Simulation summary

| Crystal | Space group | Case | Theory | Remark | Result | measured |
|---|---|---|---|---|---|---|
| Mg4Al11Ge4BN20 | P1 | - | r²SCAN, of the electrons alone, at long wavelengths | - | double refraction 0.040; refr. index 2.108 | - |
| rhombohedral TbFeO<sub>3</sub> | No. 161 | - | r²SCAN+U | 4f moments left out | net spin moment 0.0 μB/atom | - |
| orthorhombic Bi<sub>2</sub>As(051) surface | No. 74 | - | r²SCAN+rVV10 | - | vacuum work function 4.0 eV | - |
| rhombohedral ZnAl<sub>2</sub>Si<sub>4</sub>P<sub>2</sub>S | No. 160 | temperature: 300, grain: 20 | r2SCAN | - | lattice thermal conductivity κ<sub>L</sub> in the c direction at room temperature from the phonon BTE with the r2SCAN functional 9.77 W/m·K | - |
| trigonal La<sub>3</sub>BiTe<sub>2</sub>(01-14) surface | No. 164 | - | r²SCAN+rVV10 | - | specific surface energy 0.6 J/m² | - |
| cubic ScZr<sub>3</sub> | No. 221 | - | r2SCAN | - | cell volume per atom 23 Å³/atom | - |
| Co4Sb9As3 | R3 | - | r²SCAN+rVV10, without spin-orbit coupling, averaged at 300 K, over all directions | - | ⟨m<sub>h</sub>*⟩ 0.12 m_0 | - |
| Sr3Ca2YAlSn5O18 | P21/m | - | HSEsol | - | formation energy per atom -2.5 eV atom⁻¹ | - |
| hexagonal NaBC<sub>5</sub> | No. 187 | - | HSE06 | - | cell volume per atom 11 Å³/atom | - |
| orthorhombic Pd<sub>5</sub>Au<sub>7</sub> | No. 71 | - | r2SCAN | - | formation energy per atom -0.1 eV atom⁻¹ | - |
| cubic Bi<sub>2</sub>Mn<sub>2</sub>O<sub>7</sub>(110) surface | No. 227 | - | r²SCAN+U | - | E<sub>vac</sub> − E<sub>VBM</sub> 5.8 eV | - |
| GdLu3O6 | Ia-3 | - | r2SCAN | - | theoretical density 9.01 g/cm^3; formation energy with respect to competing phases 10 meV per atom; E<sub>coh</sub> 7.22 eV atom⁻¹ | - |
| trigonal Pt<sub>4</sub>TeSe<sub>3</sub> | No. 156 | - | vdW-DF3-opt2 | - | theoretical density 11.31 g/cm^3; D(E<sub>F</sub>) 0.539 per eV per atom | - |
| monoclinic CoAl<sub>5</sub>Te<sub>3</sub>O<sub>18</sub>(310) surface | No. 12 | non-spin-polarized | r2SCAN | - | specific surface energy 1.7 J/m² | - |
| monoclinic Cr<sub>2</sub>TiO<sub>5</sub> | No. 15 | - | HSE06 | - | calculated minimum direct band gap 3.22 eV | - |
| monoclinic NdNbO<sub>4</sub> | No. 13 | - | r²SCANh | - | static relative permittivity 15 | NdNbO4 (C2/c): static permittivity 19.6 (ceramic, microwave frequency) |
| hexagonal HfTi<sub>2</sub>TaN<sub>4</sub> | No. 194 | - | r2SCAN | - | cell volume per atom 10 Å³/atom | - |
| CuPtCrO4 | P4122 | - | r²SCAN+U | - | net spin moment 0.0 μB/atom | - |
| cubic Ba<sub>2</sub>CdTaO<sub>6</sub>(331) surface | No. 225 | - | r²SCAN+rVV10 | - | specific surface energy 1.1 J/m² | - |
| monoclinic TlCuPSe<sub>3</sub> | No. 14 | - | HSE06 | - | calculated E<sub>g</sub> 2.0 eV | - |
| triclinic ThWO<sub>5</sub> | No. 2 | - | r²SCANh | without LO-TO splitting | top zone-centre optical mode 917 cm^-1 | - |
| orthorhombic NaCuO<sub>2</sub> | No. 59 | - | r²SCAN+U | - | cell volume per atom 11 Å³/atom | NaCuO2 (C2/m): volume 11.45 Å³/atom (diffraction) |
| monoclinic CuNi<sub>6</sub>O<sub>12</sub> | No. 12 | - | r2SCAN | the magnetic order is undecided | maximum local moment m<sub>max</sub> 0.36 μ_B; magnetization 0.06 T; abs(P(E<sub>F</sub>)) 100 % | - |
| tetragonal YRh<sub>2</sub>Si<sub>2</sub> | No. 139 | - | r2SCAN | - | net spin moment 0.0 μB/atom | - |